Simulation summary

WN (I4/mmm), -1.2% biaxial strain in the (001) plane by PBE => theoretical bandgap 0.00 eV
Pt4Au3 (R3m), +2% uniaxial strain along [0001] by PBE => theoretical bandgap 0.00 eV
KMoTl2F6 (Fm-3m) by HSE06@PBE => theoretical bandgap 1.93 eV
MgZnO2 (P3m1), +3% biaxial strain in the (0001) plane, other dimensions held by HSE06 => theoretical bandgap 3.23 eV; vs measured: Mg0.5Zn0.5O (alloy): band gap = 4.5 eV (film, metastable solid solution)
ordered In0.5Al0.5Bi (Pmmm) by PBE => theoretical bandgap 0.00 eV
Li2PbGeS4 (I-4), -3% biaxial strain in the (001) plane, other dimensions held by PBE+D3(BJ) => theoretical bandgap 0.99 eV; vs measured: unstrained Li2PbGeS4 (I-42m): band gap = 2.41 eV
rh-In2O3, +2% biaxial strain in the (0001) plane, other dimensions held by HSE06@PBE => theoretical bandgap 2.37 eV; vs measured: unstrained In2O3 (corundum (α), R-3c): optical gap = 3.7 eV
In3GaSbBi3 (Pmm2), -1% uniaxial strain along [100] by vdW-DF-C09 => theoretical bandgap 0.00 eV